Simulation summary

Sc2CdSe4 in P-42m / r²SCAN / volume: 29.7 Å³/atom
ScAlO3 in Cm / DFT-LDA (remark: doubtful: it includes the strain energy of another functional's geometry) / formation energy: -3.58 eV/atom
layered hexagonal AlN in P63/mmc, (10-10) surface, 14.3 Å film / r2SCAN+rVV10 / ionization potential: 4.81 eV [lab value: AlN (P63mc): ionisation energy 9.5 eV (air-exposed epitaxial film, unchanged after sputter and anneal, synchrotron ARUPS)]
Ga3InMg2O8 in R-3m, neutral oxygen self-interstitial (O_i), 28-atom host supercell, chemical potentials taken from the elemental phases / GGA-PBEsol / formation energy: 1.78 eV
AlSc2N3 in P2/m, carbon-on-nitrogen substitution (C_N) (site 2 of 4), dopant: C, 16.7% / GGA-PBE / lattice constant a: 5.427 Å / lattice constant b: 3.124 Å / lattice constant c: 7.678 Å / mean distance from the doped site to its 6 nearest neighbours: 2.223 Å / change in volume per atom: 2.055 %
HfSiC2 in R3m, (11-20) face, 8.2 Å thick film / HSE06@PBE / theoretical smallest direct gap: 1.558 eV
NaH in I4/mmm, barium-on-sodium substitution (Ba_Na), doped at 1 in 16, biaxially strained by +1% in the (001) plane / r²SCAN / largest spin moment on one atom: 0.070 μB
Hf3TiN4 in Pm-3m, O substituting for N (next to 4 Hf and 2 Ti), 1 in 16 / GGA-PBE / density of states within about 0.4 eV of the Fermi level: 0.367 states/eV per atom
marcasite-type OsP2 in Pnnm, (010) face, 14.7 Å thick film / r²SCAN / electron affinity: 4.84 eV
NbScC2 in R-3m, neutral niobium-site vacancy (V_Nb), -0.5% biaxial strain in the (0001) plane (cubic {111}), 28-atom supercell / GGA-PBE / density of states within about 0.4 eV of the Fermi level: 0.360 states/eV per atom
TaWMo in P3m1, (11-20) surface, 11.3 Å film / rev-vdW-DF2 (remark: doubtful: it includes the strain energy of another functional's geometry) / surface energy: 3.28 J/m2
BiPO4 in Cmcm, (001) face, 3.6 Å thick film / HSE06@PBE / ionization potential: 8.13 eV
CsCl-type LiPd in Pm-3m / GGA-PBE / volume: 13.5 Å³/atom [lab value: volume 13.31 Å³/atom (diffraction)]
AlBNP in Cm / GGA-PBEsol / volume: 11.8 Å³/atom
In2Au in P4/nmm, neutral oxygen in an interstitial position (O_i), 24-atom host supercell / GGA-PBE / largest shift of a host atom: 0.514 Å
Re2C in P63/mmc / GGA-PBEsol / density of states within about 0.2 eV of the Fermi level: 0.236 states/eV per atom
Cu5Pt in Cmmm, (010) face, 16.1 Å thick film / MEAM (force field) / surface energy: 1.27 J/m2
InAlGa2O6 in R3 / r²SCAN (remark: doubtful: it includes the strain energy of another functional's geometry) / formation energy: -2.31 eV/atom
ZnAu2SiO4 in P-3m1, neutral oxygen-site vacancy (V_O) (3-fold site), 32-atom host supercell / PBE+D3 (remark: doubtful) / density of states within about 0.4 eV of the Fermi level: 0.569 states/eV per atom
Bi4S3Se3 in Pm, 2D slab, layer number N = 1 / DFT-LDA / electron affinity: 4.66 eV
In2Ga2AlAs4P in Cm / GGA-PBEsol / formation energy: -0.28 eV/atom
Zn2CdMg2S5 in R3m, (11-20) face, 3.9 Å thick film / HSEsol / ionization potential: 6.83 eV
CoRuSi2Sb2 in R3m, (11-20) face, 4.2 Å thick film / GGA-PBEsol / mean distance to the nearest neighbour: 2.334 Å / distance between the film's outermost nuclei: 3.384 Å / shortest distance between two atoms: 2.133 Å
GaAlN2 in P-4m2, neutral nitrogen-site vacancy (V_N) (next to 2 Al and 2 Ga), 32-atom host supercell, chemical potentials taken from the elemental phases / PBEsol+D3 (remark: doubtful: it includes the strain energy of another functional's geometry) / formation energy: 5.09 eV
SnO, neutral O vacancy in a sheet, 36-atom cell, O-rich / r²SCAN (remark: doubtful: it includes the strain energy of another functional's geometry) / formation energy: 4.58 eV
Ni9Fe2Mn in P2/m, copper-on-nickel substitution (Cu_Ni) (site 2 of 4), site fraction 1/18 / GGA-PBE / density of states within about 0.4 eV of the Fermi level: 0.803 states/eV per atom / spin polarisation near the Fermi level: -40.67 % / net spin moment of the cell: 28.79 μB / largest spin moment on one atom: 3.290 μB
BN in P-6m2, 2D slab, thickness of 5 layers / r2SCAN+rVV10 / cleavage energy: 0.41 J/m2
AlScIn4As5N in P3m1 / PET-MAD-S 1.6 (machine-learned potential) / volume: 25.1 Å³/atom
NaSbTeSe in P2/m / GGA-PBEsol / electron effective mass: 0.15 m_e
InAl5P6 in Cm / SCAN (remark: doubtful: it includes the strain energy of another functional's geometry) / formation energy: -0.69 eV/atom
Al4GaSb5 in Imm2, (100) face, 4.4 Å thick film / PET-OMAD-S+D3(BJ) (machine-learned potential) / surface energy: 0.75 J/m2
MgP2SnS6, silicon-on-phosphorus substitution (Si_P) in a sheet, site fraction 1/6 / HSE / theoretical widest gap near the Fermi level: 2.114 eV / net spin moment of the cell: 1 μB / largest spin moment on one atom: 0.059 μB